LiAuO2 [C2/m]
functional: PBEsol+D3(BJ)
calculated smallest direct gap: 1.350 eV

AgAu2ISe3Te [Cm, no. 8], ε = +3% along [001], all other strain components zero
functional: GGA-PBEsol
calculated smallest direct gap: 0.464 eV

β-O3Te, under 2 GPa
functional: SCAN
calculated smallest direct gap: 2.007 eV

InHI [Immm]
functional: PBEsol+SOC
calculated smallest direct gap: 1.532 eV

chalcopyrite P2SnZn [I-42d, no. 122], ε_[001] = +1.6%, uniaxial
functional: HSE06
calculated smallest direct gap: 1.597 eV
energy relative to the unstrained cell: 1.456 meV/atom
uniaxial stress, positive in tension: 1.299 GPa
measured: unstrained P2SnZn (chalcopyrite, I-42d): band gap 1.6 eV

SrH2 [Pnma], on the lattice of CaH2
functional: WC
calculated smallest direct gap: 3.721 eV

Al2As3In [Imm2, no. 44], (001) in-plane biaxial strain of -3.6%, no out-of-plane cell relaxation
functional: HSE12
calculated smallest direct gap: 2.263 eV

ordered CuGaSe0.5S0.5Te [C2, no. 5]
functional: HSE06
calculated smallest direct gap: 1.315 eV

NbO8YZr2 [I-4, no. 82], in the LaZr2NbO8 lattice
functional: HSE06
calculated smallest direct gap: 5.179 eV

ordered Ba0.5Ca0.5Ge2Se5 [P1, no. 1]
functional: optB86b-vdW
calculated smallest direct gap: 0.504 eV

MgTe [F-43m, no. 216], biaxially strained by -0.8% in the (001) plane
functional: rMGGAC
calculated smallest direct gap: 4.063 eV
measured: unstrained MgTe (F-43m): band gap 3.5 eV (quoted in the Experimental column of Table 1)

Ga2AlP2As [Imm2]
functional: evGW0@r²SCAN
calculated smallest direct gap: 2.551 eV